{"formula": "Zr3C2", "sg": "R3m", "case": "Si substituting for C (site 1 of 2), 25% Si", "xc": "DFT-LDA", "remark": "doubtful: the average over energy may be far from the value at the Fermi level itself, and can even change the other way", "D(E) averaged from about 0.4 eV below to about 0.4 eV above EF [states/eV per atom]": 0.627}
{"formula": "TaWMo", "sg": "Fmm2, no. 42", "case": "(1 0 0) surface plane, 7.9 Å thick film", "xc": "PET-MAD-S 1.6 (machine-learned potential)", "surface energy σ [J/m²]": 3.58}
{"formula": "chromium sulfide bromide", "sg": "Pmmn, no. 59", "case": "freestanding sheet, 2L", "xc": "HSE", "ionisation energy [eV]": 6.93}
{"formula": "rock salt strontium selenide", "xc": "GGA-PBE", "mean atomic volume [A^3/atom]": 31.3, "expt.": "volume 30.23 Å³/atom (diffraction)"}
{"formula": "MoAlB MAB phase", "case": "(0 0 1) surface plane, 4.6 Å thick film", "xc": "WC", "work function [eV]": 4.38}
{"formula": "TiNbAl6", "sg": "C2/m, no. 12", "case": "neutral vacant Al site (next to 8 Al, 1 Nb and 3 Ti), 24-atom supercell", "xc": "GGA-PBE", "average outward displacement of the defect's nearest neighbors [Å]": -0.038, "largest atomic shift in the host crystal [Å]": 0.121}
{"formula": "WMoS2Se2", "sg": "Cm, no. 8", "case": "neutral Mo antisite on the W site (next to 2 S and 4 Se), supercell size: 24 atoms, reference: pure elements", "xc": "PBE+D3(BJ)", "E_form [eV]": -0.33}
{"formula": "Al3Co", "sg": "Pm-3m, no. 221", "case": "(1 1 1) surface plane, 4.3 Å thick film", "xc": "GGA-PBE", "D(E) averaged from about 0.2 eV below to about 0.2 eV above EF [states/eV per atom]": 0.750}
{"formula": "SnSi4C5", "sg": "Cm, no. 8", "case": "neutral vacant Si site (site 3 of 4), supercell size: 30 atoms, reference: pure elements", "xc": "GGA-PBEsol", "E_form [eV]": 7.91}
{"formula": "PbGeC2", "sg": "P-4m2, no. 115", "case": "neutral H interstitial, supercell size: 32 atoms, reference: pure elements", "xc": "GGA-PBEsol", "E_form [eV]": 1.22}
{"formula": "Pt2GeSi", "sg": "Pmma, no. 51", "xc": "PET-OMAD-S (machine-learned potential)", "bulk modulus B [GPa]": 178}
{"formula": "TiSi", "case": "(100) film, about 11 Å thick", "xc": "GGA-PBE", "remark": "doubtful", "D(E) averaged from about 0.2 eV below to about 0.2 eV above EF [states/eV per atom]": 0.642}
{"formula": "Sr3Fe2O5Br2", "sg": "I4/mmm, no. 139", "case": "Cd substitutional on Fe, 1/4 substitution", "xc": "PBE+D3(BJ)", "remark": "not the ground state; doubtful", "D(E) averaged from about 0.4 eV below to about 0.4 eV above EF [states/eV per atom]": 0.219, "spin polarisation in the vicinity of the Fermi level [%]": -29.82}
{"formula": "zinc blende SiGe", "case": "(1 1 0) surface plane, H-capped slab of thickness 5.9 Å", "xc": "HSE06@PBE", "conduction band minimum below the vacuum level [eV]": 2.88}
{"formula": "NbTiO4", "sg": "Cmmm, no. 65", "case": "(0 1 0) surface plane, 3.4 Å thick film", "xc": "GGA-PBE", "work function [eV]": 5.22}
{"formula": "GeSiO4", "sg": "P-42_1m, no. 113", "case": "(0 0 1) surface plane, 5.6 Å thick film", "xc": "GGA-PBEsol", "surface energy σ [J/m²]": 1.30}